Task: estimate the r2SCAN meta-GGA result for Ta substituting for Mo in ScHfMo4 (space group F-43m) (1 in 16).
Answer: lattice parameter a 7.573 angstrom, average distance from the dopant site to its 6 nearest neighbors 2.707 angstrom and ΔV_atom/V_atom 0.682 %

Task: estimate the HSE12s result for Co2TiO4 (space group Imma) (remark: not the ground state).
Answer: calculated largest spacing between adjacent energy levels near the Fermi level 2.957 eV, calculated energy gap between occupied and unoccupied states 2.957 eV and largest on-site spin moment 2.748 Bohr magnetons
In experiments on Co2TiO4 (alloy, Fd-3m), the ordered moment is 2.11 μB (for Co, 1.6 K, neutron powder diffraction).

Task: estimate the r2SCAN+D3(BJ) result for Cl substituting for Br in PdSe6Br2 (space group P-1) (1 in 6).
Answer: energy of substitution -0.13 eV

Task: estimate the HSE12 result for neutral Cu_Pd (site 2 of 4) in Zr2Pd9Cu (space group P4/mmm) (cell size N_atoms = 24).
Answer: electronic density of states near the Fermi level (within about 0.4 eV) 0.240 states/eV per atom

Q: What does r2SCAN meta-GGA give for neutral Be_Zn (site 1 of 4) in ordered BeZn2S0.5Se2.5 (space group P3m1) (48-atom supercell, elemental reference states)?
A: The formation energy E_f is -0.20 eV.

Q: What does PET-MAD-S 1.6 (machine-learned potential) give for the BaAuGa2 (001) surface (space group Cmcm) (10.8 Å thick layer)?
A: The surface energy σ is 0.70 J/m2.

Q: What does PET-OMAD-S (machine-learned potential) give for the Ti4Ir3 (10-10) surface (space group P63/m) (12.9 Å thick layer)?
A: The surface energy σ is 2.51 J/m2.

Q: What does r2SCAN meta-GGA give for Sc4RhCo2Zn (space group R-3m)?
A: The E_f is -0.52 eV atom⁻¹.

Task: estimate the DFT-LDA result for Y3In3Se2S4 (space group P1) (remark: doubtful: it includes the strain energy of another functional's geometry).
Answer: E_f -1.42 eV atom⁻¹

Q: What does PBEsol+SOC give for the MnFe2Ge (110) surface (space group F-43m) (4.0 Å thick layer)?
A: The E_vac − EF is 4.67 eV.

Task: estimate the PET-MAD-S 1.6 (machine-learned potential) result for NbMoN2 (space group P63/mmc).
Answer: elastic stiffness c44 233.4 GPa, Poisson's ratio νH in the Hill approximation 0.217, polycrystalline longitudinal sound velocity 7.776 km/s, transverse acoustic velocity vT in polycrystalline form 4.672 km/s and Debye characteristic temperature from elastic data 703.3 K

Task: estimate the SevenNet-l3i5 (machine-learned potential) result for Ca_Hf in HfNi2Si2 (space group I4/mmm) (1 out of 5).
Answer: energy of substitution 0.54 eV

Task: estimate the HSE06 hybrid DFT result for neutral As_Nb (site 3 of 5) in ordered Ta0.125Nb0.875As0.125P0.875 (space group P2) (cell size N_atoms = 32).
Answer: electronic density of states near the Fermi level (within about 0.4 eV) 0.254 states/eV per atom

Q: What does r2SCAN meta-GGA give for As_Cu in CuBS2 (space group I-42d) (1 out of 10)?
A: The energy of substitution is 4.12 eV.

Task: estimate the r2SCAN meta-GGA result for the Ti3Te4 (110) surface (space group C2/m) (10.7 Å thick layer).
Answer: surface energy σ 0.65 J/m2

Q: What does BEEF-vdW give for the ε-Ti2N (110) surface (space group P42/mnm) (10.4 Å thick layer) (remark: doubtful: it includes the strain energy of another functional's geometry)?
A: The surface energy σ is 2.49 J/m2.

Task: estimate the r2SCAN meta-GGA result for neutral V_Sb (site 2 of 2) in B4PAsSb2 (space group R3m) (cell size N_atoms = 32).
Answer: average displacement of first-nearest-neighbor atoms away from the defect site 0.213 angstrom and largest displacement magnitude among host-lattice atoms 0.234 angstrom

Task: estimate the PBEsol+D3(BJ) result for O_N (3-fold site) in SrN6 (space group Fddd) (1 out of 36).
Answer: calculated energy gap between occupied and unoccupied states 1.106 eV

Task: estimate the r2SCAN meta-GGA result for ordered MgSn0.5Si0.5P2 (space group I-4).
Answer: hole effective mass (harmonic mean over directions) 0.446 m_e

Q: What does DFT (PBEsol) give for Ti3W4 (space group Fmm2)?
A: The volume per atom is 15.8 A^3/atom.

Task: estimate the HSE06 hybrid DFT result for the BaGeAs (11-20) surface (space group P-6m2) (9.2 Å thick layer).
Answer: E_vac − EF 3.16 eV

Task: estimate the AM05 result for neutral Ga_Sb (next to 4 Ga) in ordered Ga0.5Al0.5As0.5Sb0.5 (space group P3m1) (36-atom supercell, elemental reference states) (remark: doubtful: it includes the strain energy of another functional's geometry).
Answer: formation energy E_f 0.98 eV

Task: estimate the DFT (PBEsol) result for Fe_In (11-fold site) in Ni2In3 (space group P-3m1) (1 out of 18).
Answer: electronic density of states near the Fermi level (within about 0.4 eV) 0.436 states/eV per atom, DOS spin polarization near EF -14.46 % and largest on-site spin moment 2.953 Bohr magnetons

Task: estimate the r2SCAN meta-GGA result for neutral P_As (site 1 of 2) in Y8As4PSe3 (space group R-3m) (cell size N_atoms = 32).
Answer: electronic density of states near the Fermi level (within about 0.4 eV) 0.285 states/eV per atom

Task: estimate the rev-vdW-DF2 result for Cd_Zn (site 4 of 7) in Zn7S4Se3 (space group Cm) (1 out of 14) (remark: doubtful: it includes the strain energy of another functional's geometry).
Answer: energy of substitution 0.50 eV

Task: estimate the GW (G0W0@PBEsol) result for K2PbSeTe (space group P21/m).
Answer: calculated energy gap 1.82 eV

Task: estimate the HISS result for TaWO4 (space group Cm).
Answer: electronic density of states near the Fermi level (within about 0.2 eV) 0.125 states/eV per atom

Q: What does HSE06 hybrid DFT give for a thin film exposing the (100) face of Pt5Ag6 (~9 Å thick ({211} of the parent cubic lattice), outermost Pt replaced by Pd)?
A: The calculated energy gap is 0.00 eV.

Task: estimate the DFT-LDA result for the (010) surface of MgZn2S3 (space group Imm2) (11.6 Å film).
Answer: calculated energy gap 2.44 eV

Q: What does MACE-MPA-0 (machine-learned potential) give for Sb_Ge in stannite Cu2ZnGeSe4 (space group I-42m) (1 out of 4)?
A: The energy of substitution is 0.82 eV.

Task: estimate the DFT (PBEsol) result for Ba6Os2N6O (space group R-3).
Answer: E_f -0.86 eV atom⁻¹

Task: estimate the r2SCAN meta-GGA result for Cs2NaFeH6 (space group P-3m1).
Answer: electronic density of states near the Fermi level (within about 0.2 eV) 0.533 states/eV per atom, DOS spin polarization near EF -100 % and largest on-site spin moment 1.107 Bohr magnetons